First-principles data

According to r2SCAN, Pd2Au7 (space group P-31m) has an electronic DOS in a window of about ±0.4 eV centered on the Fermi energy of 0.360 states/eV per atom.
According to mTASK, orthorhombic LaPtGa2(001) surface (space group Cmcm) (t_film = 8.6 Å) has a computed electronic band gap of 0.00 eV.
According to r2SCAN, an As-on-O substitution (As_O) in delafossite PdCoO2 (space group R-3m) (1/14 substitution) (remark: doubtful) has an electronic DOS in a window of about ±0.4 eV centered on the Fermi energy of 0.373 states/eV per atom.
At the LDA level, trigonal Sn5S4Se6 (space group P3m1) shows a computed maximum gap around the Fermi energy of 0.412 eV and a computed E_LUMO − E_HOMO of 0.412 eV. Experimentally, SnS0.8Se1.2 (alloy, P-3m1) has a band gap of 1.53 eV (300 K, piezoreflectance).
At the HSE12 level, rhombohedral MgMn2F6(0001) surface (space group R-3) (t_film = 20.3 Å) shows a net spin moment of 1.11 μB/atom.
According to BEEF-vdW, orthorhombic Cd5S3SeTe(010) surface (space group Imm2) (t_film = 8.5 Å) has an electron affinity of 4.48 eV.
At the HSE06 level, monoclinic ZnHgSe2 (space group Cm) shows a ΔE_f of -0.58 eV per atom.
According to AM05, Zn substituting for Al (site 1 of 2) in Al2TiO5 (space group Cmc21) (1 in 12) (remark: doubtful: it includes the strain energy of another functional's geometry) has a substitutional energy of 5.88 eV.
According to LDA, rhombohedral Sr2IrGe (space group R3m) has an electronic DOS in a window of about ±0.4 eV centered on the Fermi energy of 0.816 states/eV per atom.
According to WC, the (100) surface of SrCuRhSb2 (space group P4/nmm) (6.8 Å film) has an electronic DOS in a window of about ±0.2 eV centered on the Fermi energy of 0.509 states/eV per atom.
At the HISS level, orthorhombic TlO4Cl(001) surface (space group Pnma) (t_film = 11.2 Å) shows a computed electronic band gap of 6.95 eV.
According to vdW-DF-cx, hexagonal Al3PAs2(10-10) surface (space group P63mc) (t_film = 10.3 Å) has a computed minimum direct energy gap of 1.635 eV.
At the BEEF-vdW level, a Ge-on-In substitution (Ge_In) in tetragonal Ba2In2O5 (barium indate) (space group P4/mmm) (dopant: Ge, 12.5%) shows a computed E_LUMO − E_HOMO of 0.000 eV.
According to PBEsol, tetragonal YPtZnAl2 (space group I4mm) has a C33 of 160.6 GPa, a C44 of 43.87 GPa, a Hill-averaged Poisson ratio of 0.341, an aggregate compressional wave velocity V_P of 4.617 km/s, a polycrystalline transverse sound velocity of 2.271 km/s and an elastic Debye temperature θ_D of 288.8 K.
According to TM, tetragonal Ca2Pd4Ga3Si (space group P-4m2) has an electronic DOS in a window of about ±0.4 eV centered on the Fermi energy of 0.433 states/eV per atom.
According to HSE06, a neutral S monovacancy (V_S) (site 1 of 3) in orthorhombic Pb3SnS4 (space group Pmn21) (supercell size: 32 atoms) has a computed maximum gap around the Fermi energy of 0.510 eV and a computed E_LUMO − E_HOMO of 0.510 eV.